LiInO2 (space group R-3m) | GW (G0W0@PBE) | calculated energy band gap 3.88 eV [expt.: LiInO2 (tetragonal, I41/amd): band gap = 4.0 eV (powder, UV-vis diffuse reflectance)]
GeSb₂Se₄, atomically thin sheet | HSE06 hybrid DFT (remark: doubtful: the step to a band edge, which was taken from another method's bands, may not hold here) | calculated energy band gap 0.46 eV